CuCo<sub>2</sub>AlO<sub>4</sub> in C2/m; GGA-PBE; shortest distance from Cu to its first shell of neighbours: 1.914 Å; longest distance from Cu to its first shell of neighbours: 1.914 Å
TlCaCl<sub>3</sub> in Pm-3m, in the CsCaCl<sub>3</sub> lattice; GW (G0W0@PBE); calculated smallest direct gap: 6.337 eV
HfZrNbN<sub>3</sub> in P3m1; PET-OMAD-S (machine-learned potential) (remark: without LO-TO splitting); highest zone-center phonon: 560 cm⁻¹
AlYO<sub>3</sub> in P3m1; GGA-PBE; electron effective mass: 0.39 electron masses
CdMnCl4, sheet, -2% uniaxial strain in its plane, at right angles to a shortest lattice vector; GGA-PBEsol; lattice constant a: 3.740 Å; lattice constant b: 6.337 Å; mean distance to the nearest neighbour: 2.528 Å; height between the outermost atoms: 2.872 Å; shortest distance from Cd to its first shell of neighbours: 2.601 Å; longest distance from Cd to its first shell of neighbours: 2.612 Å
SnSiO<sub>4</sub> in F-43m; SevenNet-l3i5+D3(BJ) (machine-learned potential); volume: 22.6 Å³ per atom
fluorite-type SnO<sub>2</sub>; PW91; calculated smallest direct gap: 1.981 eV; vs experiment: SnO2 (rutile, P42/mnm): band gap 3.7 eV
SrAl<sub>2</sub>PbO<sub>6</sub> in P4/mmm, at p = 1.5 GPa; r²SCAN; change in volume: -0.897 %
CdTe in Fm-3m, on the lattice of SnTe; GGA-PBEsol; elastic constant C44: 14.51 GPa; Poisson's ratio (Hill average): 0.285; longitudinal speed of sound in a polycrystal: 2.622 km/s; transverse speed of sound in a polycrystal: 1.438 km/s; elastic Debye temperature: 151.8 K; vs experiment: unstrained CdTe (F-43m): Debye temperature 158 K; unstrained CdTe (zincblende, F-43m): Poisson's ratio 0.41, longitudinal speed of sound 3.4 km/s (300 K), transverse speed of sound 1.7 km/s (300 K)
CsLaNb<sub>2</sub>O<sub>7</sub> in P4/mmm, under uniaxial strain of +2.25% in the [001] direction, other dimensions fixed; GGA-PBEsol; mean distance to the nearest neighbour: 2.108 Å; shortest distance from La to its first shell of neighbours: 2.675 Å; longest distance from La to its first shell of neighbours: 2.743 Å
MgCd2GeO4 in P3m1; PBEsol+U; density of states within about 0.2 eV of the Fermi level: 0.113 states/eV per atom
SnSe<sub>2</sub>, two-dimensional structure, in the ZrSe<sub>2</sub> lattice; r²SCAN; calculated band gap: 1.12 eV
WMoN<sub>2</sub> in P3m1; PET-OMAD-S (machine-learned potential); elastic constant C44: 62.15 GPa
ZrSi<sub>2</sub>O<sub>6</sub> in C222, at p = 12 GPa; PET-OMat-S (machine-learned potential); volume: 14.4 Å³ per atom
Ti<sub>2</sub>Ru<sub>4</sub>IrAl<sub>3</sub> in P4mm, biaxial ε<sub>∥</sub> = -1.6%, (001) plane; SevenNet-0 (machine-learned potential); energy relative to the unstrained cell: 5.615 meV/atom; mean in-plane stress, positive in tension: -4.215 GPa
Pd2MnNiO4 in C2/m; GGA-PBE; density of states within about 0.2 eV of the Fermi level: 0.471 states/eV per atom; spin polarisation near the Fermi level: -10.76 %
WMoSe<sub>4</sub> in Pmma, biaxial ε<sub>∥</sub> = +1%, (100) plane; PBE+D3(BJ); lattice constant a: 12.69 Å; lattice constant b: 3.310 Å; lattice constant c: 5.734 Å; density: 8.214 g/cm³; mean distance to the nearest neighbour: 2.535 Å; shortest distance from W to its first shell of neighbours: 2.533 Å
alpha-RuP<sub>4</sub>; r²SCAN; lattice constant a: 4.697 Å; lattice constant b: 4.685 Å; lattice constant c: 7.117 Å; density: 4.837 g/cm³; mean distance to the nearest neighbour: 2.210 Å; β of the conventional cell: 99.49 °; vs experiment: density 4.86 g/cm³ (r (CdP4 type), 298 K, X-ray density)
GaB<sub>3</sub>N<sub>2</sub>P<sub>2</sub> in Imm2, biaxial ε<sub>∥</sub> = +1.6%, (010) plane; r2SCAN+D3(BJ); calculated band gap: 1.62 eV
Mn<sub>6</sub>PbGe in P4/mmm; MS2 (remark: not the ground state); magnetic moment: 1.75 μB per atom
Ti in Fm-3m; PET-OMAD-S (machine-learned potential); energy relative to the bcc structure: -49.16 meV/atom
K<sub>4</sub>SnS<sub>4</sub> in P-43m, biaxial ε<sub>∥</sub> = -1.5%, (001) plane; PBEsol+D3(BJ); calculated smallest direct gap: 2.068 eV
Ag2CuSn in Pmm2; GGA-PBE; density of states within about 0.2 eV of the Fermi level: 0.271 states/eV per atom
MgCdHg3S5 in Imm2; PET-OMat-S (machine-learned potential) (remark: without LO-TO splitting); highest zone-center phonon: 329 cm⁻¹
CoNi<sub>2</sub>Ge<sub>6</sub> in I4/mmm; GGA-PBE; density of states within about 0.2 eV of the Fermi level: 0.411 states/eV per atom; shear modulus (Hill average): 34.40 GPa; Young's modulus (Hill average): 93.09 GPa; elastic constant C11: 152.6 GPa; elastic constant C12: 81.70 GPa; elastic constant C13: 83.04 GPa
TiSiC2 in P3m1; GGA-PBE; hole mass (harmonic mean over directions): 0.745 m_e
Lu<sub>2</sub>Te<sub>3</sub> in R-3c; HSE06@PBE; calculated band gap: 1.78 eV
Cd<sub>4</sub>HgS<sub>5</sub> in P6<sub>3</sub>mc; PET-OMAD-S (machine-learned potential) (remark: without LO-TO splitting); highest zone-center phonon: 293 cm⁻¹
NbMo<sub>3</sub>S<sub>7</sub>Se in P3m1; r²SCAN; density of states within about 0.4 eV of the Fermi level: 0.182 states/eV per atom
MAX-phase Ti<sub>2</sub>CGe, under uniaxial strain of -2.25% in the [0001] direction, other dimensions fixed; LAK (remark: doubtful: it includes the strain energy of another functional's geometry); energy relative to the unstrained cell: 21.49 meV/atom
CsRbGe<sub>2</sub>Cl<sub>6</sub> in Pm; PET-MAD-S 1.6 (machine-learned potential); bulk modulus: 11 GPa
GeZrO<sub>4</sub> in P-4m2; GGA-PBE; volume: 11.0 Å³ per atom; vs experiment: GeZrO4 (I41/a): volume 10.41 Å³/atom (diffraction)